First-principles data

| crystal | symmetry | case | measured | theory | remark | result |
|---|---|---|---|---|---|---|
| Nb$_{7}$Ga$_{24}$Bi | P4/mmm | dilute Bi solute | - | r2SCAN | with the Bi on Ga | solution energy E$_{sol}$ of the solute 2.65 eV; enthalpy of solution of the dopant at saturation 2.65 eV; ΔV per solute atom 13.6 Å³; binding energy of the impurity-vacancy pair 1.05 eV |
| CdZn$_{4}$Te$_{4}$Se | Imm2 | Zn self-interstitial | - | r²SCAN+rVV10 | - | binding energy of a single interstitial Zn atom -2.25 eV; insertion voltage for a single Zn atom -1.13 V; lattice volume expansion due to a single zinc interstitial 16.5 Å³; change in total magnetic moment of the cell on adding one Zn atom 0.00 μ_B |
| ZnTe | F-43m | (110) surface | ionisation energy 5.76 eV ((110) face); ZnTe (F-43m): electron affinity 3.53 eV | HSE06, as a correction to r²SCAN | - | IP (HSE06, most stable facet) 5.68 eV; depth of the HSE06 conduction band minimum below the vacuum level 3.53 eV |
| Ta$_{2}$MoTc | Fm$\bar{3}$m | dilute Cu solute | - | r2SCAN | - | Cu solution enthalpy 0.88 eV; solution energy of Cu at the solubility limit 0.88 eV; relaxation volume of the Cu solute -2.8 Å³; enthalpy of solution at saturation relative to that from the pure element 0.00 eV |
| HgPb$_{3}$ | P4/mmm | (1 1 0) surface | - | r2SCAN | - | E$_{vac}$ − E$_{F}$ 4.04 eV |
| Hf$_{4}$ON | P2$_{1}$/c | - | - | r²SCAN+rVV10 | - | bulk modulus B 192 GPa |
| AgMgGaSe$_{3}$ | Cm | - | - | HSE06 | - | calculated VBM–CBM gap 1.30 eV |
| MgSb2Te4 | R-3m | - | - | HSE06+D3 | - | calculated minimum direct band gap 0.55 eV; calculated fundamental gap including spin–orbit effects 0.16 eV; ρ$_{calc}$ 6.39 g/cm3; signed distance to the hull of all other phases (positive above) 14 meV/atom |
| Zn$_{2}$InPN$_{4}$ | Pc | - | - | r2SCAN | - | formation enthalpy -0.45 eV/atom |
| HfNi6Si4 | R-3m | (10-17) surface | - | r2SCAN | - | specific surface energy 1.92 J/m² |
| Ca$_{3}$Al$_{3}$SbSi$_{2}$O$_{14}$ | P321 | - | - | HSE06 | - | calculated minimum direct band gap 6.13 eV; calculated fundamental gap including spin–orbit effects 5.99 eV |
| La$_{5}$Ge$_{3}$ | P6$_{3}$/mcm | (0001) surface | - | r2SCAN | on the La side of (0001), with the saddle 0.18 eV below the gas | r2SCAN NH$_{3}$(g) dissociative chemisorption barrier 0.00 eV |